In experiments on SrFeO3 (Pm-3m), the saturation moment per atom is 0.7 μB (in a saturating field, 4 K, pulsed-field magnetization along [111]).
Task: estimate the PBE+U result for cubic strontium ferrate(IV).
Answer: net magnetization 0.8 Bohr magnetons per atom

Experiment gives BiFeO3 (perovskite) a saturation moment per atom of 0.01 μB (in a saturating field, 5 K, weak ferromagnetism of canted antiferromagnet, epitaxial film, SQUID magnetometry).
Task: estimate the PBEsol result for rhombohedral bismuth ferrite ((0001)-plane biaxial strain: -4.5%) (remark: not the ground state).
Answer: net magnetization 0.7 Bohr magnetons per atom